1. Hg3SiTe in Pmmm: LDA (remark: without LO-TO splitting) top zone-centre optical mode 274 1/cm
2. KLaTi2O6 in Fm-3m, on the lattice of KLaHf2O6: r2SCAN computed band gap 1.83 eV
3. trigonal Al2GaP2As in No. 156: PBE unit cell dimension a 3.947 angstrom, lattice parameter c 9.667 angstrom, mass density 3.317 g/cc, average nearest-neighbor distance ⟨d_NN⟩ 2.401 angstrom, shortest P–neighbor distance in the first coordination shell 2.388 angstrom, d_max from P to its first coordination shell 2.404 angstrom
4. hexagonal yttrium orthoaluminate in No. 194, on the lattice of YScO3: PBE average nearest-neighbor distance ⟨d_NN⟩ 2.056 angstrom, average Al-site bond length (5 nearest neighbors) 2.020 angstrom
5. trigonal Mg3H4O5 in No. 164, +0.8% uniaxial strain along [1-100]: PBE+D3(BJ) mean lateral strain ε_lat -0.154 %
6. sperrylite (platinum diarsenide): WC volume per atom 18.2 Å3/atom [experiment: volume = 17.70 Å³/atom (diffraction)]
7. germanium selenide, atomically thin sheet, +0.5% biaxial strain in its plane: PBEsol computed minimum direct energy gap 0.908 eV
8. trigonal Y3Sc2InAs6 in No. 156: PET-OMAD-S (machine-learned potential) c44 44.14 GPa, Poisson's ratio (Voigt–Reuss–Hill average) 0.279, longitudinal acoustic velocity (polycrystalline average) 4.822 km s⁻¹, shear sound speed (polycrystalline) 2.672 km s⁻¹, Debye temperature derived from elastic moduli 314.9 K
9. orthorhombic ZrMoSi2 in No. 25, on the lattice of TiMoSi2: SCAN electronic DOS in a window of about ±0.2 eV centered on the Fermi energy 0.385 states/eV per atom, Fermi-surface average of v_F 6.438 10⁵ m/s
10. orthorhombic ordered Mg0.75Zn0.25O in No. 65: WC volume per atom 9.6 Å3/atom
11. Mn2Zn2N in Cmmm, on the lattice of Mn2Co2N: PBEsol electronic DOS in a window of about ±0.2 eV centered on the Fermi energy 0.826 states/eV per atom, spin polarization near the Fermi level -19.15 %, max. atomic spin moment m_s 1.833 Bohr magnetons
12. orthorhombic CsAuAgCl3 in No. 40, +3.6% biaxial strain in the (001) plane: PBE volume per atom 37.3 Å3/atom
13. AgNO3 in R3m: LAK harmonic mean of the directional hole effective masses 2.274 m0
14. Ba2YNbO6 in Fm-3m, -0.5% biaxial strain in the (111) plane: HSE06@PBE computed minimum direct energy gap 4.815 eV [experiment: unstrained Ba2YNbO6 (Fm-3m): band gap = 3.8 eV (powder, diffuse reflectance)]
15. tetragonal LiAgClBr in No. 123, -2.4% biaxial strain in the (100) plane: PBE volume per atom 21.5 Å3/atom
16. monoclinic TaNb2N3 in No. 8, -0.8% biaxial strain in the (001) plane: r2SCAN d_max from Nb to its first coordination shell 2.255 angstrom, out-of-plane strain ε_⊥ for the (001) orientation 0.477 %
17. GaAlNAs in P3m1: PBE E_form -0.34 eV per atom
18. tetragonal ordered Si0.5Ge0.25Sn0.25 in No. 115, -1.2% biaxial strain in the (001) plane: PBE lowest zone-centre optic mode frequency (negative when imaginary) 79.44 1/cm
19. orthorhombic Ba2TiPbO6 in No. 38, +1.5% biaxial strain in the (001) plane: PBE effective mass of electrons 0.73 m0
20. trigonal Sb2AlP2As in No. 156: PBEsol (remark: doubtful: it includes the strain energy of another functional's geometry) E_form 0.04 eV per atom
21. tetragonal TiTaRu2 in No. 123, +1% uniaxial strain along [001]: PBE unit cell dimension a 3.098 angstrom, lattice parameter c 6.373 angstrom, mass density 11.70 g/cc, average nearest-neighbor distance ⟨d_NN⟩ 2.692 angstrom, shortest Ru–neighbor distance in the first coordination shell 2.674 angstrom, d_max from Ru to its first coordination shell 3.305 angstrom
22. rhombohedral GeSb2Se2Te2 in No. 160: rVV10 lowest zone-centre optic mode frequency (negative when imaginary) 32.17 1/cm
23. orthorhombic NaLiFeO2 in No. 36: PBE+U net magnetization 0.80 Bohr magnetons per atom
24. hexagonal Ba2Ag2CTe in No. 187: PBEsol mass density 6.604 g/cc, average nearest-neighbor distance ⟨d_NN⟩ 2.788 angstrom, unit cell dimension a 4.494 angstrom, lattice parameter c 9.055 angstrom, average Te-site bond length (3 nearest neighbors) 2.595 angstrom
25. MgSnBr6, atomically thin sheet: HSE06 computed band gap 3.13 eV
26. beta-gallium(II) sulfide, +2% biaxial strain in the (0001) plane: vdW-DF-C09 computed band gap 1.13 eV [experiment: unstrained GaS (P63/mmc): band gap = 2.5 eV]
27. platinum disulfide, atomically thin sheet, +1% biaxial strain in its plane: r2SCAN electron affinity 4.64 eV
28. tetragonal BaGeCl4 in No. 129: rev-vdW-DF2 unit cell dimension a 5.211 angstrom, lattice parameter c 11.80 angstrom, mass density 3.646 g/cc, average nearest-neighbor distance ⟨d_NN⟩ 2.720 angstrom
29. monoclinic Cu7Zn in No. 10, -2% uniaxial strain along [100]: PBEsol volume per atom 11.5 Å3/atom
30. tetragonal ordered Zn0.5Cd0.5Se in No. 99, on the lattice of SnCdSe2: r²SCAN+rVV10 electronic DOS in a window of about ±0.2 eV centered on the Fermi energy 0.364 states/eV per atom, Fermi-surface average of v_F 4.304 10⁵ m/s
31. trigonal SrAl2ZrO6 in No. 164: PBE mass density 4.408 g/cc, average nearest-neighbor distance ⟨d_NN⟩ 1.938 angstrom, unit cell dimension a 3.517 angstrom, lattice parameter c 11.56 angstrom, average Zr-site bond length (8 nearest neighbors) 2.208 angstrom
32. ScGaAl2N4 in Pm, +2.25% uniaxial strain along [010], other dimensions held: PBE computed minimum direct energy gap 3.036 eV